DFT results

compound & space group & functional & remark & volume [Å³ per atom] & experiment \\
\hline
ErCu2Ge2 & I4/mmm & r²SCAN & - & 16 & - \\
Cu$_{8}$Ag & Immm, #71 & r²SCAN & - & 12 & - \\
Fe1 Rh1 Sc1 Si2 & I-4m2 & r²SCAN & - & 15 & - \\
CaGeSe$_{2}$ & Pm, #6 & r2SCAN+rVV10 & - & 25 & - \\
CrRh$_{2}$Zn & P4/mmm, #123 & r²SCAN & - & 13 & - \\
Ca$_{2}$MgAg$_{4}$Zn$_{3}$ & P-4m2, #115 & r²SCAN & - & 21 & - \\
Sr$_{2}$Bi & I4/mmm, #139 & r2SCAN+rVV10 & - & 39 & volume 36.98 Å³/atom (diffraction) \\
C38H24Co2N6O10 & P-1 & r2SCAN+rVV10 & - & 10 & - \\
Rb$_{2}$Er$_{2}$PaS$_{6}$ & C2/m, #12 & r2SCAN+rVV10 & - & 29 & - \\
LiPuS$_{2}$ & R-3m, #166 & r²SCAN & - & 22 & - \\
SrCaPt2Zn2 & P-3m1 & r²SCAN & - & 22 & - \\
Mg$_{14}$HfZn & P-6m2, #187 & r²SCAN & - & 22 & - \\
CsRbSiSeS$_{2}$ & C2/m, #12 & r2SCAN+rVV10 & - & 32 & - \\
C$_{18}$H$_{15}$Cl$_{2}$NO$_{3}$ & P-1, #2 & r2SCAN+rVV10 & - & 10 & - \\
TlRa$_{2}$Cu$_{2}$CmO$_{7}$ & Pmm2, #25 & r²SCAN & - & 15 & - \\
FrK$_{5}$Br$_{6}$ & C2/m, #12 & r2SCAN+rVV10 & - & 38 & - \\
C$_{12}$H$_{12}$CrO$_{6}$ & R3c, #161 & r2SCAN+rVV10 & - & 10 & - \\
LiZrCoGe & F-43m & r²SCAN & - & 14 & - \\
ScAm$_{2}$NbO$_{7}$ & Imma, #74 & r²SCAN & - & 13 & - \\
TiCu2Zn3 & P4/mmm & r²SCAN & - & 13 & - \\
Nb2CuZn & P4/mmm & r²SCAN & - & 15 & - \\
Ag$_{6}$Ga$_{2}$Al$_{3}$ & R-3m, #166 & r²SCAN & - & 17 & - \\
Rb$_{2}$CuScBr$_{6}$ & Fm-3m, #225 & r2SCAN+rVV10 & - & 29 & - \\
V$_{2}$Cr$_{4}$Ga$_{3}$N$_{3}$ & C2/c, #15 & r²SCAN & - & 12 & - \\
AgAuIn & I4mm, #107 & r²SCAN & - & 19 & - \\
Hf2NiZn3 & Pmm2 & r²SCAN & - & 16 & - \\
Ba4Mg3Zn & Pmm2 & r²SCAN & - & 43 & - \\
CaAuAl & Pnma, #62 & r²SCAN & - & 21 & - \\
FeRuRhSn & F-43m, #216 & r²SCAN & - & 15 & - \\
K2AgNpO6 & I4/mmm & r²SCAN & Its Ag is formally divalent, but has no moment here. Opposed spins weren't tried, and may lie lower and have a far wider gap, so this state and its values may be false & 15 & - \\
Hf2Ta2C3 & C2/m & r²SCAN & - & 13 & - \\
TlGd$_{2}$CuS$_{4}$ & Cmcm, #63 & r²SCAN & - & 24 & - \\